Computed values

Crystal; Symmetry; System; experimental value; Theory; Result
YAlO3; Pnma; -0.5% biaxial strain in the (001) plane; "YAlO3 (Pnma): a = 5.32 Å (powder XRD, on the paper's own axes); YAlO3 (orthorhombic, Pnma): density 5.35 g/cm³ (single crystal, undoped)"; HSE06 hybrid DFT; "cell length a 5.302 Å; length of lattice vector b 7.323 Å; c-axis length 5.185 Å; mass per unit volume 5.407 g/cc; ⟨dNN⟩ 1.966 Å; shortest center-to-vertex distance in the Al coordination polyhedron 1.888 Å"
Ta5VCr2; No. 139; +1.5% isotropic strain within the (110) plane; -; r2SCAN meta-GGA; "cell length a 4.423 Å; c-axis length 13.11 Å; mass per unit volume 13.73 g/cc; ⟨dNN⟩ 2.717 Å; shortest center-to-vertex distance in the Ta coordination polyhedron 2.683 Å; longest center-to-vertex distance in the Ta coordination polyhedron 3.501 Å"
ordered Ge0.5Si0.5O2; No. 43; uniaxial strain ε = -1.5% along [001]; -; r2SCAN meta-GGA; "cell length a 4.896 Å; length of lattice vector b 9.823 Å; c-axis length 14.94 Å; mass per unit volume 3.046 g/cc; ⟨dNN⟩ 1.628 Å; shortest center-to-vertex distance in the Si coordination polyhedron 1.600 Å"
La2GeI2; R-3m; at 6 GPa; La2GeI2 (R-3m) at ambient pressure: a = 4.465, c = 32.591 Å (diffraction); rev-vdW-DF2; "cell length a 4.261 Å; c-axis length 30.53 Å; mass per unit volume 6.271 g/cc; ⟨dNN⟩ 3.063 Å; shortest center-to-vertex distance in the I coordination polyhedron 3.192 Å; longest center-to-vertex distance in the I coordination polyhedron 3.192 Å"
WMo3S2Te6; Imm2; -; -; r²SCAN+rVV10; "cell length a 3.443 Å; length of lattice vector b 28.28 Å; c-axis length 5.940 Å; mass per unit volume 7.472 g/cc; ⟨dNN⟩ 2.618 Å; shortest center-to-vertex distance in the Mo coordination polyhedron 2.430 Å"
IrPt2PdSi4; Pm; -; -; DFT (PBEsol); "cell length a 5.490 Å; length of lattice vector b 3.559 Å; c-axis length 5.973 Å; mass per unit volume 11.40 g/cc; ⟨dNN⟩ 2.409 Å; interaxial angle β in the conventional cell 90.37 °"
Au3InSb2; No. 63; -; -; r2SCAN meta-GGA; "cell length a 13.18 Å; length of lattice vector b 7.598 Å; c-axis length 5.587 Å; mass per unit volume 11.27 g/cc; ⟨dNN⟩ 2.830 Å; shortest center-to-vertex distance in the In coordination polyhedron 2.880 Å"
Sn9Si2C; No. 156; uniaxial strain ε = -0.8% along [1-100]; -; r2SCAN meta-GGA; "cell length a 4.298 Å; c-axis length 21.70 Å; mass per unit volume 5.409 g/cc; ⟨dNN⟩ 2.571 Å; shortest center-to-vertex distance in the C coordination polyhedron 2.204 Å; longest center-to-vertex distance in the C coordination polyhedron 2.204 Å"
BaCaGeS4; No. 11; uniaxial strain ε = -1% along [100]; -; r2SCAN meta-GGA; "cell length a 6.587 Å; length of lattice vector b 6.769 Å; c-axis length 8.424 Å; mass per unit volume 3.512 g/cc; ⟨dNN⟩ 2.416 Å; shortest center-to-vertex distance in the Ca coordination polyhedron 2.838 Å"
TiTaIrNi5; Pmm2; -; -; r2SCAN meta-GGA; "cell length a 3.649 Å; length of lattice vector b 3.712 Å; c-axis length 7.242 Å; mass per unit volume 12.10 g/cc; ⟨dNN⟩ 2.551 Å; shortest center-to-vertex distance in the Ir coordination polyhedron 2.568 Å"
Ru4Cu3Ag2; No. 44; at 4 GPa; -; r2SCAN meta-GGA; "cell length a 3.839 Å; length of lattice vector b 8.024 Å; c-axis length 7.869 Å; mass per unit volume 11.11 g/cc; ⟨dNN⟩ 2.573 Å; shortest center-to-vertex distance in the Ag coordination polyhedron 2.550 Å"
Sn3Br2I4; No. 164; at 2 GPa; -; r²SCAN+rVV10; "cell length a 4.313 Å; c-axis length 19.69 Å; mass per unit volume 5.357 g/cc; ⟨dNN⟩ 3.060 Å; shortest center-to-vertex distance in the Br coordination polyhedron 2.961 Å; longest center-to-vertex distance in the Br coordination polyhedron 2.961 Å"
Fe2P-type Pt2Ge; -; -; a = 6.67, c = 3.52 Å (C22); r2SCAN meta-GGA; "cell length a 6.728 Å; mass per unit volume 16.56 g/cc; ⟨dNN⟩ 2.482 Å"
Sc6PAs5; No. 12; -; -; r2SCAN meta-GGA; "cell length a 6.682 Å; length of lattice vector b 11.58 Å; c-axis length 6.680 Å; mass per unit volume 4.604 g/cc; ⟨dNN⟩ 2.707 Å; interaxial angle β in the conventional cell 109.5 °"
fergusonite LuNbO4; No. 15; -; a = 6.981, b = 10.827, c = 5.041 Å (single crystal, single-crystal X-ray diffraction, on the paper's own axes); r2SCAN meta-GGA; "cell length a 7.018 Å; length of lattice vector b 10.85 Å; c-axis length 5.058 Å; mass per unit volume 7.712 g/cc; ⟨dNN⟩ 1.947 Å; interaxial angle β in the conventional cell 132.1 °"
Nb3Co2Rh; Cm; at 12 GPa; -; r2SCAN meta-GGA; "cell length a 9.303 Å; length of lattice vector b 5.454 Å; c-axis length 7.154 Å; mass per unit volume 9.993 g/cc; ⟨dNN⟩ 2.584 Å; shortest center-to-vertex distance in the Rh coordination polyhedron 2.626 Å"
Cd5HgO6; No. 12; -; -; r2SCAN meta-GGA; "cell length a 5.828 Å; length of lattice vector b 10.07 Å; c-axis length 5.826 Å; mass per unit volume 8.860 g/cc; ⟨dNN⟩ 2.341 Å; interaxial angle β in the conventional cell 109.7 °"
MnVSe3; No. 11; +1.5% isotropic strain within the (001) plane; -; r²SCAN+rVV10; "cell length a 6.845 Å; length of lattice vector b 3.542 Å; c-axis length 9.044 Å; mass per unit volume 5.490 g/cc; ⟨dNN⟩ 2.488 Å; shortest center-to-vertex distance in the Mn coordination polyhedron 2.470 Å"
C6H2B2Cl2Se4; No. 2; -1% isotropic strain within the (001) plane; -; r²SCAN+D3(BJ); "cell length a 4.063 Å; length of lattice vector b 7.234 Å; c-axis length 10.52 Å; mass per unit volume 2.641 g/cc; ⟨dNN⟩ 1.528 Å; shortest center-to-vertex distance in the Se coordination polyhedron 1.895 Å"
La2AsN; No. 123; uniaxial strain ε = -1.2% along [110]; -; r2SCAN meta-GGA; "cell length a 4.092 Å; c-axis length 5.851 Å; mass per unit volume 6.216 g/cc; ⟨dNN⟩ 2.873 Å; shortest center-to-vertex distance in the La coordination polyhedron 2.873 Å; longest center-to-vertex distance in the La coordination polyhedron 2.925 Å"
ordered In0.3Ga0.1Al0.6As0.6Sb0.4; No. 5; uniaxial strain ε = -1% along [100]; -; HSE06 hybrid DFT; "cell length a 5.939 Å; length of lattice vector b 30.10 Å; c-axis length 6.020 Å; mass per unit volume 4.668 g/cc; ⟨dNN⟩ 2.558 Å; shortest center-to-vertex distance in the Al coordination polyhedron 2.494 Å"
Ca2GaO3Br; No. 129; at 9 GPa; -; r2SCAN meta-GGA; "cell length a 3.733 Å; c-axis length 13.83 Å; mass per unit volume 4.785 g/cc; ⟨dNN⟩ 2.141 Å; mean first-shell distance at the Ca site 2.530 Å"
Al2GaS3; No. 12; -; -; HSE06+D3; "cell length a 16.40 Å; length of lattice vector b 3.570 Å; c-axis length 9.575 Å; mass per unit volume 2.708 g/cc; ⟨dNN⟩ 2.306 Å; interaxial angle β in the conventional cell 105.9 °"
Pb4Cd2O4BrCl3; P1; -1.5% biaxial strain in the (010) plane; -; r²SCAN+rVV10; "cell length a 6.350 Å; length of lattice vector b 7.065 Å; c-axis length 7.531 Å; mass per unit volume 7.216 g/cc; ⟨dNN⟩ 2.362 Å; shortest center-to-vertex distance in the O coordination polyhedron 2.120 Å"